{"compound": "ZnGeN2", "space_group": "R-3m, #166", "method": "MACE-MPA-0 (machine-learned potential)", "volume [Å³/atom]": 10.1, "observed": "ZnGeN2 (Pna21): volume 11.40 Å³/atom (diffraction)"}
{"compound": "W3Mo5N8", "space_group": "C2/m", "system": "+1% uniaxial strain along [001]", "method": "PET-OMat-S (machine-learned potential)", "volume [Å³/atom]": 10.2}
{"compound": "hexagonal close-packed Sn", "method": "GGA-PBEsol", "volume [Å³/atom]": 26.1, "observed": "Sn (I41/amd): volume 27.06 Å³/atom (298 K, diffraction)"}
{"compound": "ZnS", "space_group": "P3m1, #156", "method": "Stillinger-Weber (force field)", "volume [Å³/atom]": 19.7, "observed": "ZnS (10-layer polytype, P63mc): volume 19.76 Å³/atom (diffraction)"}
{"compound": "ordered Sn0.5Ge0.25Si0.25", "space_group": "R3m, #160", "method": "r2SCAN+rVV10", "volume [Å³/atom]": 27.9}
{"compound": "Cd4Hg2Se3Te3", "space_group": "P3m1, #156", "method": "GGA-PBEsol", "volume [Å³/atom]": 31.4}
{"compound": "TiGeSi", "space_group": "C2/c, #15", "system": "-0.8% (001) biaxial strain", "method": "BLYP", "volume [Å³/atom]": 16.1}
{"compound": "PtPdEuAs2", "space_group": "P4/nmm, #129", "system": "-1.5% (001) biaxial strain", "method": "GGA-PBE", "volume [Å³/atom]": 19.7}
{"compound": "SnTiZr2S8", "space_group": "C2/c, #15", "method": "PET-OMat-S+D3(BJ) (machine-learned potential)", "volume [Å³/atom]": 21.9}
{"compound": "In2SbAs", "space_group": "P-4m2", "method": "r²SCAN", "volume [Å³/atom]": 31.8}
{"compound": "CrBrCl", "space_group": "P4/nmm", "method": "PET-OMat-S (machine-learned potential)", "volume [Å³/atom]": 22.8}
{"compound": "W4Nb", "space_group": "Fmmm, #69", "method": "PET-OMat-S (machine-learned potential)", "volume [Å³/atom]": 16.5}